DFT results

HSE06 run on Ge6SSeTe4 [P3m1, no. 156], (0001) in-plane biaxial strain of -3%, no out-of-plane cell relaxation (remark: doubtful: the gap is so narrow that the bands may be crossed or inverted) finished: calculated smallest direct gap = 0.792 eV
r2SCAN run on Pt7Te [Fm-3m] finished: density of states within about 0.2 eV of the Fermi level = 1.334 states/eV per atom
PBEsol run on Ni2AlSi [Fm-3m, no. 225], fixed Ru2AlSi cell (remark: without LO-TO splitting) finished: highest zone-center phonon = 264 cm-1
PBEsol run on InGaAl3P5 [Imm2, no. 44], -0.5% equibiaxial strain in (001) finished: calculated band gap = 1.39 eV
HSE06 run on Cu2ZnIn2Se5 [Cm] finished: calculated smallest direct gap = 0.770 eV
RS-DDH run on fergusonite LaNbO4 [C2/c, no. 15] finished: calculated smallest direct gap = 6.008 eV [experiment: optical gap = 4.35 eV (from a fit that allows for excitons, at an unstated temperature, by diffuse reflectance, on a powder)]
WC run on Hf3TiPd2 [P4mm, no. 99] finished: density of states within about 0.4 eV of the Fermi level = 0.718 states/eV per atom
r2SCAN run on Ba2IrO4 [I4/mmm, no. 139], +1% equibiaxial strain in (110) finished: density of states within about 0.2 eV of the Fermi level = 0.511 states/eV per atom, energy relative to the unstrained cell = 2.014 meV/atom, mean in-plane stress, positive in tension = 2.037 GPa